formula & symmetry & system & functional & remark & result & lab value \\
\hline
IrNaSe$_{2}$ & R$\bar{3}$m, no. 166 & - & r2SCAN meta-GGA & - & highest Γ-point phonon frequency of the simulation cell 217.2 1/cm & - \\
Sr2Cu2NiO2Se2 & I4/mmm & - & r²SCAN+rVV10 & - & DOS within ~0.2 eV of E$_{F}$ 0.409 states/eV per atom; degree of spin polarisation around E$_{F}$ -44.51 %; highest spin magnetic moment among all atomic sites 0.966 μB & ordered moment = 1.31 μB (for Ni, 5 K, powder neutron diffraction) \\
Y6Si3Te2S & C2/m & - & WC & doubtful: it includes the strain energy of another functional's geometry & ΔH$_{mix}$ relative to Y$_{2}$SiTe (P4/mmm) and Y$_{2}$SiS (P4/mmm) 3.888 meV atom⁻¹ & - \\
HfV3O8 & Immm & - & PBEsol+DMFT & - & highest long-lived on-site d-electron moment in the paramagnetic (PM) phase 0.986 μB; maximum equal-time d-shell moment 1.557 μB & - \\
cadmium metagermanate & R$\bar{3}$, no. 148 & at the lattice parameters of ZnGeO$_{3}$ & DFT (PBEsol) & - & calculated direct band gap 2.716 eV & - \\
NbTaV & P3m1, no. 156 & - & DFT (PBEsol) & - & Debye temperature (elastic) 270.5 K & - \\
SrVF6 & R-3m & +2% biaxial strain in the (11-20) plane, other dimensions held & r²SCANh & - & calculated bandgap energy 2.29 eV & - \\
2H-elemental silicon & - & applied [1$\bar{1}$00]–[0001] shear of +4.5% & TPSS & - & calculated bandgap energy 0.45 eV & unstrained Si (4-layer polytype, P63/mmc): band gap = 1.2 eV (optical transmission) \\